MS-B86bl run on La2Co2Al (space group Immm) finished: cell volume per atom = 20.3 A^3/atom
PBEsol run on MgTi₂O₄ (space group Fd3̄m), +1% uniaxial strain along [001] finished: min. optical phonon freq. at Γ (imag. as negative) = 168.8 cm⁻¹
PBEsol run on Ga₂Al₄P₃As₃ (space group P3m1) (remark: doubtful) finished: static εr = 11.9
PBEsol run on Rh2IrSb (space group I4/mmm) finished: DOS near EF (about ±0.2 eV) = 1.330 states/eV per atom, avg. Fermi velocity vF = 2.466 10⁵ m/s, polycrystalline shear modulus in the Voigt-Reuss-Hill approximation = 59.72 GPa, E_VRH = 165.9 GPa, elastic constant C11 = 289.9 GPa, elastic constant C12 = 253.2 GPa
vdW-DF-cx run on TlNaCdSnS4 (space group I-4) (remark: doubtful: it relaxed to a cell whose proportions differ from the given one's by over 8%) finished: formation energy per atom = -0.75 eV/atom
HSE06 run on Zn₃V₂O₈ (space group P1̄) (remark: without LO-TO splitting) finished: highest phonon wavenumber at q = 0 (without LO–TO splitting) = 943 cm⁻¹
HSE06+D3(BJ) run on Br (space group Fmmm), at 2 GPa finished: cell volume per atom = 30.3 A^3/atom; vs experiment: Br (Cmce) at ambient pressure: volume = 32.25 Å³/atom (80 K, diffraction)
r2SCAN run on Ni₅Tl (space group Cmmm) finished: formation energy per atom = 0.20 eV/atom
LAK run on SrLi₂Al₃ (space group P6/mmm) finished: DOS near EF (about ±0.2 eV) = 0.375 states/eV per atom
vdW-DF3-opt1 run on MgCu3B (space group Pm-3m), on the lattice of MgNi3B finished: DOS near EF (about ±0.2 eV) = 0.300 states/eV per atom
r2SCAN run on Li₂NiO₂ (space group R3̄m) finished: cell volume per atom = 10.3 A^3/atom; vs experiment: Li2NiO2 (Immm): volume = 9.39 Å³/atom (diffraction)
PBEsol run on Cd2Si2BiAs3 (space group C2) finished: formation energy per atom = 0.01 eV/atom
r2SCAN run on SrSe₃ (space group P4̄2₁m) finished: electron band mass = 0.63 m0
PBEsol run on Bi₂SnO₅ (space group Cmc2₁) finished: ρ = 8.235 g/cm3, mean nearest-neighbour distance = 2.065 Å, a = 16.47 Å, b = 5.552 Å, cell parameter along the c axis = 5.438 Å, average nearest-neighbor distance at the 4-coordinate Sn site = 1.970 Å
PET-OMAD-S (machine-learned potential) run on Mg₂Y₃In (space group P3̄m1) finished: elastic constant C44 = 18.86 GPa, Poisson's ratio from the Hill-averaged bulk and shear moduli = 0.307, longitudinal sound velocity vl (polycrystalline) = 4.011 km s⁻¹, vt (polycrystal) = 2.115 km s⁻¹, elastic Debye temperature θD = 237.6 K
MACE-MPA-0 (machine-learned potential) run on CsBrF2 (space group R-3m), +0.75% biaxial strain in the (0001) plane finished: cell volume per atom = 25.3 A^3/atom
HSE06 run on MgHfIrGa (space group F4̄3m) finished: a = 6.372 Å, ρ = 11.93 g/cm3, mean nearest-neighbour distance = 2.759 Å, mean bond length at the Hf site for 8-fold coordination = 2.759 Å
HSE06 run on Y₂N (space group I4₁/amd) finished: min. optical phonon freq. at Γ (imag. as negative) = 130.1 cm⁻¹
AM05 run on Co₂NbSi₂ (space group I4/mmm) finished: calculated band-gap energy = 0.00 eV
r²SCAN+D3(BJ)-ATM run on Li2In2Se3Te (space group C2) finished: cell volume per atom = 27.4 A^3/atom
MACE-MPA-0 (machine-learned potential) run on Zr₂TiN₃ (space group Immm) finished: bulk modulus K = 246 GPa
HSE06 run on Co2Al2Si (space group P-3m1), +1% uniaxial strain along [0001] finished: min. optical phonon freq. at Γ (imag. as negative) = 239.4 cm⁻¹
HISS run on Ta₅Cu (space group Cmmm) finished: min. optical phonon freq. at Γ (imag. as negative) = 77.99 cm⁻¹
rVV10 run on Ge₂S₃Se (space group Pm), +2% biaxial strain in the (100) plane, other dimensions held (remark: without LO-TO splitting) finished: highest phonon wavenumber at q = 0 (without LO–TO splitting) = 329 cm⁻¹